Calculated properties

With PBEsol, we obtain for LaTeF (P6_3/mmc, #194) (remark: without LO-TO splitting) a highest optical phonon frequency at Γ of 264 cm-1.
With SevenNet-l3i5 (machine-learned potential), we obtain for HfAuMg2 (F-43m, #216) (remark: without LO-TO splitting) a highest optical phonon frequency at Γ of 242 cm-1.
With PBEsol, we obtain for SrNbNO2 (I4cm) (remark: without LO-TO splitting) a highest optical phonon frequency at Γ of 903 cm-1.
With rVV10, we obtain for Hf3Se4Te2 (C2/m, #12) (-4.5% (100) biaxial strain, out-of-plane dimension fixed) (remark: without LO-TO splitting) a highest optical phonon frequency at Γ of 215 cm-1.
With rVV10, we obtain for ordered In0.5Al0.5P (I-42d, #122) (under biaxial strain of +1.5% in the (001) plane) (remark: without LO-TO splitting) a highest optical phonon frequency at Γ of 413 cm-1.
Calculations on Ge2Sn (Imm2, #44) with r2SCAN (remark: without LO-TO splitting) yield a highest optical phonon frequency at Γ of 269 cm-1.
Calculations on As2Se3 (arsenic triselenide) (C2/m, #12) (uniaxial [100] strain of +3%, laterally clamped) with HSE06+D3(BJ) (remark: without LO-TO splitting) yield a highest optical phonon frequency at Γ of 263 cm-1.
With HSE06, we obtain for Sc2NiTl (P4/mmm) (remark: without LO-TO splitting) a highest optical phonon frequency at Γ of 249 cm-1.
With HSE06, we obtain for Zn7S3Te4 (Imm2, #44) (under +1.5% shear between [001] and [100]) (remark: without LO-TO splitting) a highest optical phonon frequency at Γ of 320 cm-1.
With r2SCAN+D3(BJ), we obtain for W3MoS4O4 (Pm, #6) (-3% [100] uniaxial strain) (remark: without LO-TO splitting) a highest optical phonon frequency at Γ of 662 cm-1.
Calculations on Na2BaSiS4 (I-42m, #121) with PET-OMAD-S+D3(BJ) (machine-learned potential) (remark: without LO-TO splitting) yield a highest optical phonon frequency at Γ of 505 cm-1.
Calculations on Rb2CdZnBi2 (P-6m2, #187) with BEEF-vdW (remark: without LO-TO splitting) yield a highest optical phonon frequency at Γ of 138 cm-1.
Calculations on MoPt2Ag (P4/mmm, #123) with PBEsol (remark: without LO-TO splitting) yield a highest optical phonon frequency at Γ of 239 cm-1.
Calculations on InBiTa2O8 (P-1, #2) (under biaxial strain of +0.8% in the (001) plane) with r2SCAN (remark: without LO-TO splitting) yield a highest optical phonon frequency at Γ of 874 cm-1.
Calculations on C54 titanium digermanide (Fddd, #70) with r2SCAN (remark: without LO-TO splitting) yield a highest optical phonon frequency at Γ of 314 cm-1.
Calculations on HgF2 (mercuric fluoride) (Pnma, #62) (uniaxial [100] strain of +3%, laterally clamped) with PET-OMAD-S+D3(BJ) (machine-learned potential) (remark: without LO-TO splitting) yield a highest optical phonon frequency at Γ of 365 cm-1.
With PBEsol, we obtain for BeHg3S4 (I-42m, #121) (remark: without LO-TO splitting) a highest optical phonon frequency at Γ of 506 cm-1.
With HSE06, we obtain for Au2InAlS2Se2 (C2) (remark: without LO-TO splitting) a highest optical phonon frequency at Γ of 466 cm-1.
Calculations on Ba2As (I4/mmm, #139) with HSE06 (remark: without LO-TO splitting) yield a highest optical phonon frequency at Γ of 137 cm-1.
With r2SCAN, we obtain for Ga3AlP4 (Pmm2) (remark: without LO-TO splitting) a highest optical phonon frequency at Γ of 448 cm-1.
With PBEsol, we obtain for CsCa4P2As (P4/mmm, #123) (remark: without LO-TO splitting) a highest optical phonon frequency at Γ of 281 cm-1.
Calculations on LaRu2Ga2 (I4/mmm, #139) with HSE06 (remark: without LO-TO splitting) yield a highest optical phonon frequency at Γ of 275 cm-1.
With MACE-MPA-0 (machine-learned potential), we obtain for TaNb2Si6 (C222, #21) (remark: without LO-TO splitting) a highest optical phonon frequency at Γ of 389 cm-1.
Calculations on SrCdOTe (P6_3mc, #186) with PBEsol (remark: without LO-TO splitting) yield a highest optical phonon frequency at Γ of 502 cm-1.
With PET-MAD-S 1.6 (machine-learned potential), we obtain for HgInPTe (R3m, #160) (under biaxial strain of -1.5% in the (10-10) plane) (remark: without LO-TO splitting) a highest optical phonon frequency at Γ of 303 cm-1.
With N12, we obtain for ZnIn2SnN4 (I-4, #82) (under +6.75% shear between [100] and [001]) (remark: without LO-TO splitting) a highest optical phonon frequency at Γ of 612 cm-1.
With r2SCAN, we obtain for MgLa2TiO6 (C2/m, #12) (remark: without LO-TO splitting) a highest optical phonon frequency at Γ of 727 cm-1. Experiment gives MgLa2TiO6 (P21/c) a highest zone-centre phonon of 722.2 cm⁻¹ (powder, Raman).
With SevenNet-l3i5 (machine-learned potential), we obtain for MnAg2 (P4/nmm, #129) (cell parameters taken from TiAg2) (remark: without LO-TO splitting) a highest optical phonon frequency at Γ of 253 cm-1.
With PET-OMAD-S (machine-learned potential), we obtain for CaZr2Ag2 (I4/mmm, #139) (remark: without LO-TO splitting) a highest optical phonon frequency at Γ of 209 cm-1.
With r2SCAN, we obtain for MgAu2SnSSe3 (Cm) (remark: without LO-TO splitting) a highest optical phonon frequency at Γ of 341 cm-1.
Calculations on Rh2ZnIn (P4/mmm, #123) with AM05 (remark: without LO-TO splitting) yield a highest optical phonon frequency at Γ of 202 cm-1.
Calculations on MnP-type NiSi (Pnma) (+2% uniaxial strain along [100]) with PBEsol (remark: without LO-TO splitting) yield a highest optical phonon frequency at Γ of 414 cm-1. Experiment gives NiSi (Pnma) a highest zone-centre phonon of 398 cm⁻¹ (film, Raman scattering at room temperature).